compound & symmetry & case & functional & remark & result & experiment \\
\hline
tungstic oxide (WO3) & P-421m & biaxially strained by -2.25% in the (100) plane & vdW-DF-C09 & - & mean in-plane stress σ∥ (positive = tensile) -1.835 GPa & - \\
AlInGa4P2As4 & C222 & - & DFT-r2SCAN & - & cell volume per atom 22.8 Å^3/atom & - \\
In2B3N5 & I-4m2 & at a pressure of 2 GPa & DFT-r2SCAN & without LO-TO splitting & highest optical phonon frequency at Γ 1050 cm^-1 & - \\
γ-Ge3N4 & Fd-3m & - & r²SCAN+D3(BJ)-ATM & without LO-TO splitting & highest optical phonon frequency at Γ 862 cm^-1 & highest zone-centre phonon 854 cm⁻¹ (polycrystal, Raman) \\
BeZnTe2 & R3m & biaxially strained by +4.5% in the (0001) plane & DFT-r2SCAN & - & cell volume per atom 27.4 Å^3/atom & - \\
SnPbTi2O6 & I4mm & - & DFT-r2SCAN & - & cell volume per atom 13.3 Å^3/atom & - \\
Zn3SeTe2 & P63mc & - & DFT-PBEsol & - & stiffness matrix element C13 30.32 GPa; stiffness matrix element C33 106.6 GPa; stiffness matrix element C44 20.32 GPa; polycrystalline Poisson's ratio ν (Hill average) 0.301; isotropic aggregate VP 3.917 km/s; isotropic aggregate VS 2.088 km/s & - \\
CsKSb2SSe3 & P1 & biaxially strained by -0.75% in the (001) plane & DFT-r2SCAN & without LO-TO splitting & highest optical phonon frequency at Γ 322 cm^-1 & - \\
Ti3ZrC4 & P-6m2 & on the lattice of Hf3ZrC4 & DFT-r2SCAN & - & electronic density of states near the Fermi level (within about 0.2 eV) 0.218 states/eV per atom & - \\
Sr3In & P4/mmm & - & DFT-PBEsol & - & ρ(300 K) 39.1 micro-ohm cm & - \\
Al3P2Sb & I-4m2 & - & SCAN0 & - & computed energy band gap 2.42 eV & - \\
LaSeO & I4/mmm & on the lattice of LaSO & DFT-HSE06 & - & computed energy band gap 2.39 eV & - \\